First-principles data

Mg3InN (Pm-3m) was studied in DFT-LDA, where its volume equals 15.9 Å³/atom.
In the lab, V2O5 (Pmmn) at ambient pressure shows a volume of 12.80 Å³/atom (292 K, diffraction). Within HSE06 hybrid DFT, V2O5 (P-1) (at 3 GPa) is found to have a volume of 12.4 Å³/atom.
Within OFR2, the zirconium titanium nitride ZrTi2N (Cmmm) is found to have a volume of 14.9 Å³/atom.
Zr2PtS3Se3 (P3m1) was studied in r2SCAN+D3(BJ), where its volume equals 22.7 Å³/atom.
Ge3C (P-3m1) was studied in r2SCAN meta-GGA, where its volume equals 17.5 Å³/atom.
RbPbIrH6 (F-43m) was studied in DFT-LDA, where its volume equals 12.7 Å³/atom.
Within PET-OMAD-S (machine-learned potential), In2Al2P3As (R3m) (biaxially strained by -1.5% in the (0001) plane) is found to have a volume of 23.0 Å³/atom.
Ba2MgRh intermetallic (R3m) was studied in SG4, where its volume equals 38.0 Å³/atom.
the mercury gallium chloride HgGaCl (P3m1) was studied in vdW-DF-cx, where its volume equals 26.9 Å³/atom.
Ni2AgCuIn2 intermetallic (P3m1) was studied in HSEsol, where its volume equals 14.7 Å³/atom.
Within DFT (PBEsol), Mg2La2Pd intermetallic (I4/mmm) (biaxially strained by +1.5% in the (001) plane) is found to have a volume of 26.6 Å³/atom.
Cs5H4F (C2/m) was studied in HSE06 hybrid DFT, where its volume equals 31.6 Å³/atom.
Fe8Al intermetallic (I4/mmm) was studied in DFT (PBEsol), where its volume equals 11.0 Å³/atom.
Sc3HfZr2Ir6 intermetallic (C2/m) was studied in HSE06 hybrid DFT, where its volume equals 17.1 Å³/atom.
Within r2SCAN meta-GGA, Ga3Al2P3Sb2 (Imm2) is found to have a volume of 23.5 Å³/atom.
Within HISS, the nickel tungsten boride NiW3B4 (Cm) is found to have a volume of 9.8 Å³/atom.
PtGaGe (F-43m) was studied in DFT-LDA, where its volume equals 17.2 Å³/atom.
Within rVV10, the zinc tin selenide Zn2SnSe4 (I-4) (at a pressure of 6 GPa) is found to have a volume of 23.5 Å³/atom.
Within r2SCAN meta-GGA, FeTaF6 (Fm-3m) is found to have a volume of 16.2 Å³/atom.
SiGe (Fmmm) was studied in PET-OMAD-S (machine-learned potential), where its volume equals 22.5 Å³/atom.
Within HSE06 hybrid DFT, Ca3Zn2P4 (C2/m) is found to have a volume of 20.5 Å³/atom.
the yttrium cobalt silicide YCo2Si2 (I4/mmm) was studied in DFT (PBEsol), where its volume equals 14.2 Å³/atom.
Within HSE06 hybrid DFT, Zr3C2 (P-3m1) is found to have a volume of 15.5 Å³/atom.
When unstrained TaPd2 (Immm) is measured, the volume is 15.36 Å³/atom (diffraction). Within PET-OMat-S (machine-learned potential), TaPd2 intermetallic (Immm) (biaxially strained by +1.2% in the (001) plane) is found to have a volume of 16.1 Å³/atom.
Hf2NbIn intermetallic (Cmmm) was studied in DFT (PBEsol), where its volume equals 20.3 Å³/atom.
MoSbBi (I4/mmm) was studied in HSE06+D3(BJ), where its volume equals 22.9 Å³/atom.
Within HSE06 hybrid DFT, TaRuCu4 (F-43m) is found to have a volume of 12.7 Å³/atom.
Within DFT (PBEsol), Rb2TeBr4 (I4/mmm) is found to have a volume of 38.2 Å³/atom.
the barium aluminum niobium oxide Ba2AlNbO6 (Fm-3m) was studied in OFR2, where its volume equals 12.5 Å³/atom.
Ca3YLu2Ir6 intermetallic (Cmmm) was studied in HSE12, where its volume equals 19.2 Å³/atom.
Within PET-MAD-S 1.6 (machine-learned potential), K3Sc3Se2STe3 (Cm) is found to have a volume of 28.6 Å³/atom.
Within r2SCAN+SOC, Mg3Zr2TiN6 (C2/m) is found to have a volume of 10.9 Å³/atom.